With DFT (PBEsol), we obtain for the (102) surface of TaV3C [Pnma] an E_surf of 3.09 J/m2.
Calculations on intermetallic SmFe2Al (001) [Pmma, orthorhombic] with r2SCAN meta-GGA (remark: on (001), next to Al, Fe and Sm) yield a r2SCAN dissociative adsorption energy of N2 (adjacent fragments) of -3.11 eV.
Calculations on the silver zinc indium telluride AgZn2InTe4 [I-42m, tetragonal] with HSE06 hybrid DFT yield a Nv*K* for holes (HSE06) of 0.9, a hole mass mh along the lowest-mass direction with the HSE06 hybrid functional of 0.41 m_0, a mh* in the heaviest direction (HSE06) of 0.52 m_0, a minimum vertical separation between the two highest valence bands near the VBM (HSE06) of 0.06 eV, an assured hole Fermi surface complexity factor (HSE06) of 0.9 and an assured hole DOS mass mdh calculated with the HSE06 hybrid functional of 0.40 m_0.
With r2SCAN meta-GGA, we obtain for intermetallic BaLa2Ru [Pmmn, orthorhombic] (remark: the magnetic order is undecided) a maximum magnetic moment on an individual atom of 0.12 μB, a Js of 0.02 T and a modulus of the electron spin polarization P(EF) of 24 %.
With r2SCAN+rVV10, we obtain for interstitial Cd in Mg4Te3S [Pmm2] a volume change on inserting one Cd atom of 30.5 Å^3 and a net spin moment change of the simulation cell after inserting one cadmium atom of 0.00 μB.
With r2SCAN+rVV10, we obtain for the scandium thallium nitride Sc3TlN [Pm-3m, cubic] a shear modulus of 91 GPa and a Young's modulus (Y) of 216 GPa.
Calculations on Ag2 Hg1 O4 Si1 [Fmm2, orthorhombic] with r2SCAN meta-GGA (remark: no self-trapped carrier was found) yield a stabilization energy due to electron self-trapping of 0.00 eV.
Calculations on As6 Ca5 Ge2 [Pbam, orthorhombic] with r2SCAN meta-GGA yield a magnetic moment per atom of 0.00 μB/atom.
With r2SCAN+rVV10, we obtain for ZnCN2 (zinc cyanamide) [R-3m, rhombohedral] an atomic volume of 10.5 Å³/atom. Experimentally, ZnCN2 (I-42d) has a volume of 13.16 Å³/atom (293 K, diffraction).
With r2SCAN meta-GGA, we obtain for the (112) facet of Bi2O2Te (bismuth oxytelluride) [I4/mmm, tetragonal] an E_surf of 0.38 J/m2.
Calculations on intermetallic Y2Co2Cu [Immm, orthorhombic] with r2SCAN meta-GGA yield a maximum magnetic moment on an individual atom of 1.46 μB, a Js of 0.00 T, a modulus of the electron spin polarization P(EF) of 0.00 % and an energy of the lowest non-ferromagnetic order relative to the ferromagnetic state of -14 meV per magnetic atom.
With r2SCAN meta-GGA, we obtain for intermetallic LuAgPb [P-62m, hexagonal] a shear modulus of 34 GPa and a Young's modulus (Y) of 89 GPa.
With DFT-LDA, we obtain for intermetallic LaAg [Pm-3m, cubic] a magnetic moment per atom of 0.00 μB/atom.
Calculations on PbSe2 (lead diselenide) [I4/mcm, tetragonal] with r2SCAN meta-GGA yield an atomic volume of 27.3 Å³/atom.
Calculations on 2H-silver cobalt oxide with r2SCAN+U+rVV10 yield an atomic volume of 10.8 Å³/atom.
With r2SCAN+rVV10, we obtain for K1 La1 Se4 Si1 [P21, monoclinic] a mass density of 4.31 g cm⁻³, an energy relative to competing phases of -43 meV per atom and a cohesive energy Ec of 4.47 eV per atom.
With HSE06 with spin-orbit coupling, we obtain for ordered Sn0.125Ge0.875Te [R3m, rhombohedral] a HSE06 band-gap energy (SOC included) of 0.50 eV, a HSE06 spin-splitting energy ΔE at the VBM of 14 meV, a coefficient of the k-linear term in the valence-band-edge spin splitting calculated with HSE06 of 0.71 eV Å, a proportion of Rashba-type spin texture at the VB edge calculated with HSE06 of 100 %, a proportion of spin along one axis at the top of the valence band (HSE06 functional) of 50 % and an overall uniaxial spin fraction at the valence band maximum in HSE06 of 50 %.
With HSE06+D3, we obtain for Ge1 Se3 Si1 [P21/c, monoclinic] a calculated E_gap of 1.51 eV.
Calculations on La3Sn4 [Cmcm] with r2SCAN meta-GGA yield an atomic volume of 31.4 Å³/atom.
With r2SCAN meta-GGA, we obtain for L12 Co3Pt a shear modulus of 101 GPa and a Young's modulus (Y) of 260 GPa.
Calculations on Sr3Al2O6 (tristrontium aluminate) [I4/mmm, tetragonal] with HSE06 hybrid DFT yield a calculated minimum direct energy gap of 3.86 eV and a calculated electronic band gap Eg with SOC included of 3.68 eV. When Sr3Al2O6 (Pa-3) is measured, the band gap is 6.3 eV.
With r2SCAN meta-GGA, we obtain for MnFeGa2 [P4/mmm] a maximum magnetic moment on an individual atom of 3.35 μB, a Js of 0.16 T, a modulus of the electron spin polarization P(EF) of 2 % and an energy of the lowest non-ferromagnetic order relative to the ferromagnetic state of -93 meV per magnetic atom.
Calculations on Rb2 Se4 Te1 [C2/m, monoclinic] with r2SCAN+rVV10 yield an atomic volume of 32.0 Å³/atom.
Calculations on C1 Ca4 N4 [Pnma, orthorhombic] with r2SCAN meta-GGA yield a mass density of 2.70 g cm⁻³, an energy relative to competing phases of -11 meV per atom and a cohesive energy Ec of 4.91 eV per atom.